With diffusion Monte Carlo on cohesion (with LDA's fixed nodes), we obtain for rock-salt BaS [Fm-3m] a DMC cohesive energy of 4.82 eV atom⁻¹. Experimentally, it has a cohesive energy of 214.6 kcal/mol (rock salt). With GGA-PBEsol, we obtain for MgNi₃Pd₄ [P4/mmm] a shear modulus G of 56 GPa and an elastic modulus (E) of 152 GPa. Calculations on CrC₃O₆ [C2/c] with r²SCAN+U+rVV10 yield a ρ of 2.32 g/cm^3 and an E_hull (compound itself excluded from the hull) of 94 meV atom⁻¹. Calculations on Cr₂Sn₂S₅ [P1̄] with r²SCAN+rVV10 yield a cell volume per atom of 21.3 A^3/atom. With r²SCAN, we obtain for Sr3PtTe4 [C2/m] a cell volume per atom of 34.6 A^3/atom. Calculations on FeMoO4 [Cc] with r²SCAN+U yield a net spin moment of 0.00 Bohr magnetons per atom. Calculations on ZrTi₂Si [I4₁/amd] with r²SCAN yield a maximum magnetic moment on an individual atom of 0.62 μ_B, a magnetisation μ_0M of 0.00 T, a magnitude of the spin polarisation P at the Fermi energy of 0.00 % and an E(lowest non-FM order) − E(FM) of -17 meV per magnetic atom. Calculations on BiMnO₂F [Cc] with r²SCAN+rVV10 yield a shear modulus G of 26 GPa and an elastic modulus (E) of 69 GPa. With r²SCAN, we obtain for the (100) face of Pd₈Sb [I4/mmm] a surface energy per unit area of 1.53 J/m². Calculations on rock-salt ScSb [Fm-3m] with r²SCAN+rVV10 yield a cell volume per atom of 25.1 A^3/atom. In experiments on ScSb (Fm-3m), the volume is 25.14 Å³/atom (diffraction). Calculations on ZnGaAsPo [P3m1] with r²SCAN yield a cell volume per atom of 26.9 A^3/atom. With r²SCAN+rVV10, we obtain for HgBe₃O₄ [Cm] a ρ of 6.35 g/cm^3, an E_hull (compound itself excluded from the hull) of 52 meV atom⁻¹ and an E_coh of 5.30 eV atom⁻¹. Calculations on In₂BiSb [P2/m] with r²SCAN+rVV10 yield a ρ of 6.35 g/cm^3, an E_coh of 2.68 eV atom⁻¹ and an electronic DOS g(E_F) of 0.042 per eV per atom. Calculations on the (101̄0) face of CsMgBe₃F₉ [P6̄c2] with r²SCAN yield a surface energy per unit area of 0.61 J/m². With r²SCAN, we obtain for NbO₂ (niobium(IV) oxide) [P2₁] (no spin) a ΔE_f of -2.74 eV atom⁻¹. In experiments on NbO2 (I41/a), the formation enthalpy is -190 kcal/mol (298 K). With r²SCAN, we obtain for Ta3Ni2Ga [Cmcm] a ΔE_f of -0.28 eV atom⁻¹. With r²SCAN, we obtain for VCoB₄ [R3m] a net spin moment of 0.00 Bohr magnetons per atom. Calculations on Na₂W₄O₁₃ (sodium tetratungstate) [P1̄] with r²SCAN yield a cell volume per atom of 13.5 A^3/atom. With r²SCAN, we obtain for Mo₉Si [P4/n] a ΔE_f of -0.06 eV atom⁻¹. With PBEsol+DMFT at 600 K, we obtain for RhVO4 [Cmmm] (double counting: following, bands: pbesol, kelvin: 600) a DMFT magnetic-ion character of the band-edge states (lesser of the two edge values, 0 if there is no gap or a broad band defines it) of 0.00 % and a DMFT quasiparticle weight Z of 0.00. Calculations on SrAu2S2 [I41/amd] (light: 405, lifetime: 1, gap: HSE06, bands: semilocal) with a photovoltaic cell's simulation (drift-diffusion, with HSE06's gap and AMSET on r²SCAN's bands) yield a laser power converter efficiency at a wavelength of 405 nm of 53.3 %, a PV cell open circuit voltage under laser light (λ = 405 nm) of 1.87 V, a J_sc/P_in (405 nm laser) of 324 mA/W and a J–V curve fill factor at a laser wavelength of 405 nm of 88 %. With r²SCAN, we obtain for Ba2SnMo2N4 [Cmcm] (remark: the magnetic order is undecided) a maximum magnetic moment on an individual atom of 0.21 μ_B, a magnetisation μ_0M of 0.07 T, a magnitude of the spin polarisation P at the Fermi energy of 8 % and an E(lowest non-FM order) − E(FM) of 1 meV per magnetic atom. Calculations on MnNbO₄ [Cc] with r²SCAN+U (remark: the magnetic order is undecided) yield a net spin moment of 0.67 Bohr magnetons per atom. With r²SCAN+rVV10, we obtain for Ge₃As₆S [P2/m] a net spin moment of 0.00 Bohr magnetons per atom.